Computed values

As measured, bulk LiI (Fm-3m) has a band gap of 6.0 eV. At the HSE06@PBE level, rocksalt lithium iodide (001) (14.8 Å thick film) shows a theoretical band-gap energy of 5.20 eV.

According to HSE06, the (110) surface of TiSiO4 (Imm2) (9.7 Å film) has a theoretical band-gap energy of 1.98 eV.

As measured, bulk Ba2YNbO6 (Fm-3m) has a band gap of 3.8 eV (powder, diffuse reflectance). According to r2SCAN, cubic double perovskite BYNO (110) (11.9 Å thick film) has a theoretical band-gap energy of 2.97 eV.

According to HSE06, YScInN3 (P3m1) has a theoretical band-gap energy of 2.25 eV.